Calculations on a tetragonal rutile O₂V(001) slab (5.7 Å film) with PBE yield a density of states within about 0.2 eV of the Fermi level of 0.499 states/eV per atom, a spin polarisation near the Fermi level of 99.60 % and a largest spin moment on one atom of 1.112 μB.
With LDA, we obtain for a sheet of CeLaTe6 (space group Amm2) (2 layers) (remark: doubtful) a density of states within about 0.2 eV of the Fermi level of 0.770 states/eV per atom and a spin polarisation near the Fermi level of 57.02 %.
With PBEsol, we obtain for a dhcp Ag(0001) slab (4.7 Å film) a density of states within about 0.2 eV of the Fermi level of 0.301 states/eV per atom.
Calculations on an AsNbPTa(100) slab (space group #44) (6.7 Å film) with PBE yield a density of states within about 0.2 eV of the Fermi level of 0.498 states/eV per atom.
With PBEsol, we obtain for a LiMg₂(101̄0) slab (space group #164) (8.2 Å film) a density of states within about 0.2 eV of the Fermi level of 0.414 states/eV per atom.
Calculations on a NiPtRu₂(110) slab (space group #99) (7.6 Å film) with WC yield a density of states within about 0.2 eV of the Fermi level of 1.354 states/eV per atom.
With PBEsol, we obtain for a MoN₂Zr(112̄0) slab (space group #187) (4.4 Å film) a density of states within about 0.2 eV of the Fermi level of 0.766 states/eV per atom.
With PBE+D3(BJ), we obtain for the (010) surface of InAlBi2 (space group Amm2) (6.0 Å film) (remark: doubtful) a density of states within about 0.2 eV of the Fermi level of 0.451 states/eV per atom.
Calculations on a HfSi₂Ti(110) slab (space group #11) (12.0 Å film) with r²SCAN yield a density of states within about 0.2 eV of the Fermi level of 0.584 states/eV per atom.
Calculations on 2H-S₂Ta with LDA yield a density of states within about 0.2 eV of the Fermi level of 0.764 states/eV per atom.
In the lab, FeMnNi (alloy, Fm-3m) shows a shear modulus of 76.1 GPa (293 K). Calculations on FeMnNi (space group #156) with PBEsol yield a density of states within about 0.2 eV of the Fermi level of 1.289 states/eV per atom, a mean Fermi velocity of 2.772 10⁵ m/s, a shear modulus (Hill average) of 142.5 GPa, a Young's modulus (Hill average) of 365.4 GPa, an elastic constant C11 of 525.9 GPa and an elastic constant C12 of 198.5 GPa.
Calculations on a CrMoSi₂(001) slab (space group #4) (9.4 Å film) with LDA yield a density of states within about 0.2 eV of the Fermi level of 0.744 states/eV per atom.